Simulation summary

titanium chromium nitride TiCrN2 [P4/mmm] | MACE-MPA-0 (machine-learned potential) | average volume per atom: 8.8 Å3/atom
MnP-type NiGe | LDA | average volume per atom: 12.7 Å3/atom [observed: volume = 13.40 Å³/atom (diffraction)]
MnFeGa2F10 [C2/m] | PBE | average volume per atom: 13.5 Å3/atom
TaW2CN2 [Amm2] | MACE-MPA-0 (machine-learned potential) | average volume per atom: 10.3 Å3/atom